Calculations on Hf3 S8 Zr1 (#111) with GGA-PBE (remark: doubtful: it includes the strain energy of another functional's geometry) yield a ΔH_f of -1.41 eV/atom.
Calculations on As1 Au1 Cu2 Se4 (#111) with GGA-PBE yield a ΔH_f of -0.07 eV/atom.
Calculations on As3 Ga5 Sb2 (#44) with GGA-PBE yield a ΔH_f of -0.25 eV/atom.
Calculations on B4 Nb1 Re1 (#187) with GGA-PBE yield a ΔH_f of -0.37 eV/atom.
With r2SCAN+D3(BJ), we obtain for AlB5N6 (P3m1) a ΔH_f of -0.94 eV/atom.
With r²SCAN, we obtain for CdHgTe2 (P-4m2) a ΔH_f of -0.37 eV/atom.
Calculations on Cd1 Se1 Si1 Te2 (#160) with rVV10 yield a ΔH_f of -0.05 eV/atom.
Calculations on Cu2 Ga1 O4 Sc1 (#164) with GGA-PBEsol yield a ΔH_f of -1.87 eV/atom.
Calculations on In1 N3 Sc1 Y1 (#164) (P3̄m1 atomic arrangement with 33% mixed pairs) with DFT-LDA (remark: doubtful: it includes the strain energy of another functional's geometry) yield a ΔH_f of -1.40 eV/atom.
With PET-OMat-S (machine-learned potential), we obtain for Al2 Mg1 (#164) a ΔH_f of 0.04 eV/atom.
Calculations on 15R-zinc monosulfide with DFT-LDA (remark: doubtful: it includes the strain energy of another functional's geometry) yield a ΔH_f of -0.89 eV/atom. When ZnS (phase not stated) is measured, the formation enthalpy is -48.5 kcal/mol (298 K).
With PET-OMat-S (machine-learned potential), we obtain for S1 Se1 Zr1 (#12) (remark: doubtful: it includes the strain energy of another functional's geometry) a ΔH_f of -1.43 eV/atom.
With PET-OMAD-S (machine-learned potential), we obtain for Ge1 Sb2 Se4 (#119) (remark: doubtful: it includes the strain energy of another functional's geometry) a ΔH_f of -0.16 eV/atom.
Calculations on Al2 Fe1 Ru1 (#123) with r²SCAN (remark: doubtful: it includes the strain energy of another functional's geometry) yield a ΔH_f of -0.44 eV/atom.
With rev-vdW-DF2, we obtain for GaAlBP3 (Cm) a ΔH_f of -0.13 eV/atom.
Calculations on Co7 Mo3 Nb2 Ti1 (#160) with r²SCAN (remark: doubtful) yield a ΔH_f of -0.06 eV/atom.
With rev-vdW-DF2, we obtain for Al1 Cu2 Ni1 (#65) (remark: doubtful: it includes the strain energy of another functional's geometry) a ΔH_f of -0.17 eV/atom.
With WC, we obtain for Hf1 N2 Ta1 (#187) (remark: doubtful: it includes the strain energy of another functional's geometry) a ΔH_f of -1.67 eV/atom.
With DFT-LDA, we obtain for Fe2 O1 Se1 (#123) (remark: not the ground state) a ΔH_f of -0.59 eV/atom.
Calculations on RhGe (rhodium monogermanide) (#216) with r²SCAN yield a ΔH_f of -0.08 eV/atom. As measured, RhGe (Pnma) has a formation enthalpy of -110 kJ/mol, or -0.59 eV per atom (by direct synthesis calorimetry).
With LAK, we obtain for In1 La1 Pb1 Rh2 (#107) (remark: doubtful: it includes the strain energy of another functional's geometry) a ΔH_f of -0.42 eV/atom.
Calculations on PbSiPSb (R3m) with rev-vdW-DF2 yield a ΔH_f of 0.13 eV/atom.
Calculations on Hf1 Si4 W1 (#38) with r2SCAN+rVV10 (remark: doubtful: it includes the strain energy of another functional's geometry) yield a ΔH_f of -0.18 eV/atom.
With GGA-PBE, we obtain for B2 Ge1 O6 Pb1 (#148) a ΔH_f of -1.95 eV/atom.